Simulation summary

* NbP (P-6m2, #187): PET-OMat-S (machine-learned potential) bulk modulus B 184 GPa [lab value: NbP (I41md): bulk modulus 207 GPa (synchrotron XRD in a diamond anvil cell)]
* HfSSe, sheet: HSE06 ionization potential (IP) 6.2 eV
* HfMoS5 (I4mm, #107): PBEsol formation enthalpy -0.4 eV/atom
* BiGe2SbS5, sheet, +0.75% biaxial strain in its plane: HSEsol (remark: doubtful) EA 5.0 eV
* Tl2AuCuO2 (C2/m): PBE+U+D4 (remark: doubtful: it relaxed to a cell whose proportions differ from the given one's by over 8%; without LO-TO splitting) top zone-centre optical mode 569 cm^-1
* SnF2 (P41212), +1% biaxial strain in the (110) plane: rev-vdW-DF2 (remark: doubtful: it includes the strain energy of another functional's geometry) energy relative to the unstrained structure 3.620 meV atom⁻¹
* TiZrS4 (P3m1), +1.5% uniaxial strain along [11-20]: GLLB-SC calculated bandgap energy 0.9 eV
* cubic perovskite BaCrO3 (Pm-3m, #221): PBEsol (remark: not the ground state) formation enthalpy -2.4 eV/atom
* tetragonal PbTiO3 (P4mm), +2.4% uniaxial strain along [100], other dimensions held: PET-OMat-S (machine-learned potential) energy relative to the unstrained structure 4.234 meV atom⁻¹, uniaxial stress (tension positive) 3.916 GPa
* SnMoS4 (P-6m2, #187), [0001] axis strained uniaxially by +4.5%: PBE+D3(BJ) wavenumber of the lowest-lying optical phonon at the Brillouin zone centre (negative if imaginary) 19.02 cm^-1
* Al2AsP (R3m, #160): PBEsol bulk modulus B 79 GPa
* Ge3In2O6 (I4/mmm, #139): r2SCAN wavenumber of the lowest-lying optical phonon at the Brillouin zone centre (negative if imaginary) -203.3 cm^-1
* calcio-olivine (Ca2SiO4), -1.5% biaxial strain parallel to (001): r2SCAN maximum distance from Si to its first-shell neighbors 1.654 Å, out-of-plane strain ε⊥ for the (001) orientation 1.130 %
* TiSiO4 (F-43m), at 5 GPa: PET-OMat-S (machine-learned potential) (remark: without LO-TO splitting) top zone-centre optical mode 1126 cm^-1
* Sc4Al3N7 (R-3m, #166): r2SCAN calculated minimum direct band gap 1.959 eV
* Ag3CuS2 (Ibam): WC effective mass of electrons 0.24 m_0
* SnSiO4 (P2_1, #4), +1% biaxial strain parallel to (010): rigid-ion Morse (force field) (remark: doubtful: it relaxed to a cell whose proportions differ from the given one's by over 8%) volume 15 Å^3/atom
* BaPbTi2O6 (Pmm2, #25), +1.5% biaxial strain parallel to (001): PBEsol volume 13 Å^3/atom
* Mn (Im-3m, #229), 6 GPa: SCAN calculated bandgap energy 0.0 eV [lab value: Mn (phase not stated) at ambient pressure: band gap 0 eV (a metal, no gap)]
* KAlZr2O6 (Amm2): SevenNet-l3i5 (machine-learned potential) formation enthalpy -2.8 eV/atom
* L12 FeNi3: r2SCAN net magnetic moment μ 1.3 μB/atom [lab value: saturation moment per atom 1.2 μB (Cu3Au type, ordered, approximate)]
* CoAl (P2_13, #198): PBEsol electronic DOS in a window of about ±0.2 eV centered on the Fermi energy 0.770 states/eV per atom
* TiV2NbO8 (Pmmm, #47), 10 GPa: AM05+U calculated bandgap energy 0.0 eV
* K2CoFeF7 (Imma, #74): r2SCAN net magnetic moment μ 0.2 μB/atom